Benchmark for RbFeSe2 (C2/c)

Néel temperature
- calculated, r2SCAN meta-GGA: 270 K
- experiment: 250 K (single crystal)
- experiment: 248 K (by Mössbauer spectroscopy, on needle-shaped crystals)